{"formula": "orthorhombic Sr3Rh8B6", "sg": "No. 69", "xc": "r2SCAN meta-GGA", "unit-cell parameter a [angstrom]": 5.578, "b-axis lattice constant [angstrom]": 9.960, "length of lattice vector c [angstrom]": 17.10, "measured": "a = 5.572, b = 9.921, c = 17.118 Å (diffraction, on the paper's own axes)"}
{"formula": "triclinic Ta2W3S8Se2", "sg": "No. 1", "case": "vanadium at the tantalum position (site 2 of 2), 1 in every 4 substituted", "xc": "r2SCAN meta-GGA", "remark": "doubtful: it includes the strain energy of another functional's geometry", "energy of substitution [eV]": 0.7}
{"formula": "chalcopyrite CuBSe2", "case": "phosphorus at the copper position, 1 in every 8 substituted", "xc": "DD-r2SCANH", "remark": "doubtful", "theoretical widest gap in the density of states around E_F [eV]": 1.573}
{"formula": "tetragonal Zr3MoRh2", "sg": "No. 123", "case": "neutral vacancy on the rhodium sublattice, 24 atoms per supercell", "xc": "SCAN", "density of states within about 0.4 eV of the Fermi energy [states/eV per atom]": 0.744}
{"formula": "scheelite-type LiScF4 (001) surface", "case": "12.5 Å thin film", "xc": "DFT-LDA", "electron affinity [eV]": 3.4}
{"formula": "Zr8C3N2", "sg": "C2/m", "case": "neutral C interstitial, 26-atom cell, from the pure elements", "xc": "MACE-MPA-0 (machine-learned potential)", "E_f [eV]": -1.8}
{"formula": "LaCu4P3", "sg": "P4/mmm", "case": "As substituting for P (4-fold site), 1 in 12", "xc": "r2SCAN+D4", "density of states within about 0.4 eV of the Fermi energy [states/eV per atom]": 0.338}
{"formula": "HfTaSe2Te2", "sg": "P2/m", "case": "Bi substituting for Hf, 1 in 4", "xc": "MACE-MPA-0 (machine-learned potential)", "remark": "doubtful: it includes the strain energy of another functional's geometry", "energy of substitution [eV]": 3.1}